{"compound": "Be2Zn3S3Se2", "space_group": "R3m", "method": "WC", "remark": "doubtful", "G_VRH [GPa]": 37.69, "Young's modulus (Voigt–Reuss–Hill average) [GPa]": 97.10, "second-order elastic constant C11 [GPa]": 122.8, "second-order elastic constant C12 [GPa]": 50.49, "second-order elastic constant C13 [GPa]": 45.02, "second-order elastic constant C33 [GPa]": 165.3}
{"compound": "ordered Zr0.5Ti0.5Cl4", "space_group": "P2", "method": "PET-OMAD-S+D3(BJ) (machine-learned potential)", "G_VRH [GPa]": 8.56, "Young's modulus (Voigt–Reuss–Hill average) [GPa]": 21.50, "Hill-averaged Poisson ratio": 0.256}
{"compound": "Ni3Sn2Sb2", "space_group": "Cm", "method": "MACE-MPA-0 (machine-learned potential)", "G_VRH [GPa]": 43.40, "Young's modulus (Voigt–Reuss–Hill average) [GPa]": 113.1, "Hill-averaged Poisson ratio": 0.303, "longitudinal wave velocity of the polycrystalline aggregate [km s⁻¹]": 4.279, "transverse acoustic velocity vT in polycrystalline form [km s⁻¹]": 2.275, "Debye temperature from elastic constants [K]": 285.7}
{"compound": "AlGa2P3", "space_group": "P3m1", "method": "r²SCAN", "G_VRH [GPa]": 55.71, "Young's modulus (Voigt–Reuss–Hill average) [GPa]": 138.3, "second-order elastic constant C11 [GPa]": 173.4, "second-order elastic constant C12 [GPa]": 52.86, "second-order elastic constant C13 [GPa]": 41.46}
{"compound": "Y2ScGaN4", "space_group": "R3m", "method": "PBEsol", "G_VRH [GPa]": 80.51, "Young's modulus (Voigt–Reuss–Hill average) [GPa]": 211.1, "second-order elastic constant C11 [GPa]": 323.9, "second-order elastic constant C12 [GPa]": 138.7, "second-order elastic constant C13 [GPa]": 97.92}
{"compound": "MgZnAl4O8", "space_group": "F-43m", "method": "MACE-MPA-0 (machine-learned potential)", "G_VRH [GPa]": 98.85, "Young's modulus (Voigt–Reuss–Hill average) [GPa]": 253.1, "second-order elastic constant C11 [GPa]": 275.6, "second-order elastic constant C12 [GPa]": 150.1, "second-order elastic constant C44 [GPa]": 134.1, "Hill-averaged Poisson ratio": 0.280}
{"compound": "HfTaO4", "space_group": "Cmmm", "method": "MACE-MPA-0 (machine-learned potential)", "G_VRH [GPa]": 63.85, "Young's modulus (Voigt–Reuss–Hill average) [GPa]": 174.8, "energy per atom referenced to the R-3m structure [meV atom⁻¹]": -86.02, "Hill-averaged Poisson ratio": 0.369, "longitudinal wave velocity of the polycrystalline aggregate [km s⁻¹]": 5.699, "transverse acoustic velocity vT in polycrystalline form [km s⁻¹]": 2.595}
{"compound": "inverse spinel MgGa2O4", "space_group": "Imma", "method": "MACE-MPA-0 (machine-learned potential)", "G_VRH [GPa]": 84.83, "Young's modulus (Voigt–Reuss–Hill average) [GPa]": 217.7, "Hill-averaged Poisson ratio": 0.283, "longitudinal wave velocity of the polycrystalline aggregate [km s⁻¹]": 7.384, "transverse acoustic velocity vT in polycrystalline form [km s⁻¹]": 4.061, "Debye temperature from elastic constants [K]": 615.4}
{"compound": "CaCd2ZnO4", "space_group": "P1", "method": "MACE-MPA-0 (machine-learned potential)", "G_VRH [GPa]": 20.31, "Young's modulus (Voigt–Reuss–Hill average) [GPa]": 56.44, "highest Gamma-point phonon wavenumber of the calculated cell [cm^-1]": 478.4, "energy relative to the Pm ordering with 46% unlike pairs [meV atom⁻¹]": 3.160}
{"compound": "RuCo3GeSi3", "space_group": "R3", "method": "PET-OMat-S (machine-learned potential)", "G_VRH [GPa]": 94.02, "Young's modulus (Voigt–Reuss–Hill average) [GPa]": 243.2, "second-order elastic constant C11 [GPa]": 315.6, "second-order elastic constant C12 [GPa]": 129.4, "second-order elastic constant C13 [GPa]": 132.5, "second-order elastic constant C33 [GPa]": 344.7}
{"compound": "Ba2AlNbO6", "space_group": "P4/mmm", "method": "MACE-MPA-0 (machine-learned potential)", "G_VRH [GPa]": 92.07, "Young's modulus (Voigt–Reuss–Hill average) [GPa]": 227.7, "second-order elastic constant C11 [GPa]": 272.4, "second-order elastic constant C12 [GPa]": 93.01, "second-order elastic constant C13 [GPa]": 96.51, "second-order elastic constant C33 [GPa]": 193.7}
{"compound": "ordered Sn1.5Ge1.5N4", "space_group": "R-3m", "method": "MACE-MPA-0 (machine-learned potential)", "G_VRH [GPa]": 102.0, "Young's modulus (Voigt–Reuss–Hill average) [GPa]": 257.3, "second-order elastic constant C11 [GPa]": 320.7, "second-order elastic constant C12 [GPa]": 106.8, "second-order elastic constant C13 [GPa]": 104.7, "second-order elastic constant C33 [GPa]": 349.8}
{"compound": "Ca2Mg4PBi3", "space_group": "Cm", "method": "PET-MAD-S 1.6+D3(BJ) (machine-learned potential)", "G_VRH [GPa]": 26.46, "Young's modulus (Voigt–Reuss–Hill average) [GPa]": 64.99}
{"compound": "HfTi3CN3", "space_group": "Amm2", "method": "PET-OMat-S (machine-learned potential)", "G_VRH [GPa]": 160.7, "Young's modulus (Voigt–Reuss–Hill average) [GPa]": 397.9}
{"compound": "zinc-blende InN", "method": "PBE+D3", "G_VRH [GPa]": 51.81, "Young's modulus (Voigt–Reuss–Hill average) [GPa]": 137.0, "ΔE relative to the WZ phase [meV atom⁻¹]": 9.65, "Hill-averaged Poisson ratio": 0.322, "estimated Vickers hardness (empirical correlation) [GPa]": 7.823, "longitudinal wave velocity of the polycrystalline aggregate [km s⁻¹]": 5.390, "experiment": "InN (P63mc): nanoindentation hardness 8.8 GPa (295 K, nanoindentation on the basal faces)"}
{"compound": "RuCoNiSi6", "space_group": "I4mm", "method": "PET-OMat-S (machine-learned potential)", "G_VRH [GPa]": 45.41, "Young's modulus (Voigt–Reuss–Hill average) [GPa]": 123.7, "second-order elastic constant C11 [GPa]": 195.9, "second-order elastic constant C12 [GPa]": 105.4, "second-order elastic constant C13 [GPa]": 138.0, "second-order elastic constant C33 [GPa]": 198.8}
{"compound": "WCoGe", "space_group": "P-62m", "method": "PET-OMat-S (machine-learned potential)", "G_VRH [GPa]": 94.13, "Young's modulus (Voigt–Reuss–Hill average) [GPa]": 248.2, "second-order elastic constant C11 [GPa]": 344.5, "second-order elastic constant C12 [GPa]": 144.7, "second-order elastic constant C13 [GPa]": 186.4, "second-order elastic constant C33 [GPa]": 323.9}
{"compound": "La2SSe2", "space_group": "P-6m2", "method": "MACE-MPA-0 (machine-learned potential)", "G_VRH [GPa]": 13.25, "Young's modulus (Voigt–Reuss–Hill average) [GPa]": 36.48, "second-order elastic constant C11 [GPa]": 80.81, "second-order elastic constant C12 [GPa]": 64.93, "second-order elastic constant C13 [GPa]": 9.50, "second-order elastic constant C33 [GPa]": 114.7}
{"compound": "Cu2GaAl2", "space_group": "P3m1", "method": "PET-OMat-S (machine-learned potential)", "G_VRH [GPa]": 29.01, "Young's modulus (Voigt–Reuss–Hill average) [GPa]": 78.83, "second-order elastic constant C11 [GPa]": 142.2, "second-order elastic constant C12 [GPa]": 81.09, "second-order elastic constant C13 [GPa]": 53.35, "second-order elastic constant C33 [GPa]": 176.7}
{"compound": "L10 CoPt", "method": "EAM (force field)", "G_VRH [GPa]": 66.72, "Young's modulus (Voigt–Reuss–Hill average) [GPa]": 182.9, "second-order elastic constant C11 [GPa]": 346.4, "second-order elastic constant C12 [GPa]": 165.9, "second-order elastic constant C13 [GPa]": 212.0, "second-order elastic constant C33 [GPa]": 261.9, "experiment": "CoPt (phase not stated): Young's modulus 196.13 GPa (tempered after quenching, partly ordered)"}
{"compound": "FeCoPdCu", "space_group": "Pmmm", "method": "PET-OMat-S (machine-learned potential)", "G_VRH [GPa]": 65.40, "Young's modulus (Voigt–Reuss–Hill average) [GPa]": 172.8, "Hill-averaged Poisson ratio": 0.321, "longitudinal wave velocity of the polycrystalline aggregate [km s⁻¹]": 5.152, "transverse acoustic velocity vT in polycrystalline form [km s⁻¹]": 2.643, "Debye temperature from elastic constants [K]": 378.5}
{"compound": "Zr3Sn3N8", "space_group": "R-3m", "method": "PET-OMat-S (machine-learned potential)", "G_VRH [GPa]": 83.33, "Young's modulus (Voigt–Reuss–Hill average) [GPa]": 215.2, "second-order elastic constant C11 [GPa]": 292.7, "second-order elastic constant C12 [GPa]": 121.4, "second-order elastic constant C13 [GPa]": 104.0, "second-order elastic constant C33 [GPa]": 302.0}
{"compound": "Y2ScInN4", "space_group": "C2/m", "method": "PET-MAD-S 1.6 (machine-learned potential)", "G_VRH [GPa]": 104.5, "Young's modulus (Voigt–Reuss–Hill average) [GPa]": 259.8, "Hill-averaged Poisson ratio": 0.242, "longitudinal wave velocity of the polycrystalline aggregate [km s⁻¹]": 7.076, "transverse acoustic velocity vT in polycrystalline form [km s⁻¹]": 4.125, "Debye temperature from elastic constants [K]": 575.0}
{"compound": "SnSrTi2O6", "space_group": "Fm-3m", "method": "MACE-MPA-0+D3(BJ) (machine-learned potential)", "G_VRH [GPa]": 102.1, "Young's modulus (Voigt–Reuss–Hill average) [GPa]": 260.4, "second-order elastic constant C11 [GPa]": 333.2, "second-order elastic constant C12 [GPa]": 122.7, "second-order elastic constant C44 [GPa]": 100.1, "Hill-averaged Poisson ratio": 0.275}
{"compound": "In3P2As", "space_group": "I-4m2", "method": "PBE", "G_VRH [GPa]": 28.86, "Young's modulus (Voigt–Reuss–Hill average) [GPa]": 73.73, "second-order elastic constant C11 [GPa]": 99.79, "second-order elastic constant C12 [GPa]": 23.69, "second-order elastic constant C13 [GPa]": 42.37, "second-order elastic constant C33 [GPa]": 80.22}
{"compound": "Cd4S2SeTe", "space_group": "Cmmm", "method": "PET-OMAD-S (machine-learned potential)", "G_VRH [GPa]": 29.65, "Young's modulus (Voigt–Reuss–Hill average) [GPa]": 77.54}
{"compound": "Pb2ZrSnO6", "space_group": "P4/mmm", "method": "PBE", "G_VRH [GPa]": 77.88, "Young's modulus (Voigt–Reuss–Hill average) [GPa]": 199.6, "second-order elastic constant C11 [GPa]": 256.5, "second-order elastic constant C12 [GPa]": 115.8, "second-order elastic constant C13 [GPa]": 89.40}
{"compound": "Ga3Al2BN6", "space_group": "P3m1", "method": "PET-OMAD-S (machine-learned potential)", "G_VRH [GPa]": 73.55, "Young's modulus (Voigt–Reuss–Hill average) [GPa]": 196.8, "second-order elastic constant C11 [GPa]": 287.9, "second-order elastic constant C12 [GPa]": 199.7, "second-order elastic constant C13 [GPa]": 101.5, "second-order elastic constant C33 [GPa]": 444.1}
{"compound": "LiBiCl4", "space_group": "C2/m", "method": "PET-MAD-S 1.6+D3(BJ) (machine-learned potential)", "G_VRH [GPa]": 10.19, "Young's modulus (Voigt–Reuss–Hill average) [GPa]": 25.55, "Hill-averaged Poisson ratio": 0.253}
{"compound": "TaNbCo6Al4", "space_group": "Pmm2", "method": "PET-OMat-S (machine-learned potential)", "G_VRH [GPa]": 73.38, "Young's modulus (Voigt–Reuss–Hill average) [GPa]": 191.8}
{"compound": "ordered GeS1.75Se0.25", "space_group": "R3m", "method": "PBE", "G_VRH [GPa]": 30.50, "Young's modulus (Voigt–Reuss–Hill average) [GPa]": 75.80, "second-order elastic constant C11 [GPa]": 94.50, "second-order elastic constant C12 [GPa]": 27.91, "second-order elastic constant C13 [GPa]": 22.84, "second-order elastic constant C33 [GPa]": 106.1}
{"compound": "Hf2Se3Te", "space_group": "P21/m", "method": "MACE-MPA-0+D3(BJ) (machine-learned potential)", "G_VRH [GPa]": 24.42, "Young's modulus (Voigt–Reuss–Hill average) [GPa]": 56.52, "Hill-averaged Poisson ratio": 0.157}